PdAl2 (space group Fm-3m), strained +2.25% in shear between [110] and [001] by HSE12 => N(E) within ~0.2 eV of E_F 0.311 states/eV per atom, ⟨v_F⟩ 13.08 10⁵ m/s, energy relative to the unstrained structure 1.509 meV/atom, shearing stress (τ) 1.128 GPa
Ti2ZnGe3 (space group Amm2) by PET-OMAD-S (machine-learned potential) => average volume per atom 15 Å3/atom
ordered SrSe0.25Te0.75 (space group Cmmm) by hybrid DFT (HSE06) => minimum optical phonon frequency ω_min at the Γ point (imaginary modes negative) 52.41 cm⁻¹
HfMoCu (space group P4/nmm) by PET-MAD-S 1.6 (machine-learned potential) => E_form -0.2 eV atom⁻¹
w-aluminium nitride, +1% [0001] uniaxial strain, lateral dimensions fixed by DFT (r2SCAN) (remark: without LO-TO splitting) => highest phonon wavenumber at q = 0 (without LO–TO splitting) 730 cm⁻¹; vs measured: AlN (F-43m): highest zone-centre phonon 646 cm⁻¹ (film, infrared spectroscopic ellipsometry)
AlB2P3 (space group P3m1), on the lattice of AlB2As3 by DFT (PBEsol) => minimum optical phonon frequency ω_min at the Γ point (imaginary modes negative) 126.3 cm⁻¹
BaBeGeO4 (space group Cm), with the lattice vectors of BaBeSiO4 by DFT (LDA) => calculated minimum direct energy gap 4.161 eV
MgNb2S6 (space group C2/m) by MS0 => hole effective mass m_h* harmonically averaged over directions 1.270 m₀
Be2ZnAs2 (space group P3m1) by PET-OMat-S (machine-learned potential) => K_0 57 GPa
FeMn4 (space group I4/m) by DFT (r2SCAN) (remark: not the ground state; doubtful) => E_form 0.6 eV atom⁻¹
HfNb2N3 (space group P-6m2) by PET-MAD-S 1.6 (machine-learned potential) => average volume per atom 11 Å3/atom
AgIn3As2S2 (space group P-4m2) by MACE-MPA-0 (machine-learned potential) => elastic stiffness constant C44 26.80 GPa, Poisson's ratio ν_H in the Hill approximation 0.347, polycrystalline P-wave velocity 3.890 km s⁻¹, speed of sound (shear waves, polycrystal) 1.881 km s⁻¹, Debye temperature from elastic wave velocities 208.2 K
ZrTi2Pt3Si3 (space group P3m1), ε_biax = +2% in the (0001) plane, all other strains zero by DFT (PBEsol) => calculated bandgap 0.9 eV
Pb2SeTe (space group R-3m), +1.5% biaxial strain in the (0001) plane by optB88-vdW => average volume per atom 34 Å3/atom
Ba2Lu2O5 (space group P4/mmm), at 8 GPa by r2SCAN+SOC => average volume per atom 16 Å3/atom
CaAgMgSi2 (space group I-4m2) by rev-vdW-DF2 => average volume per atom 20 Å3/atom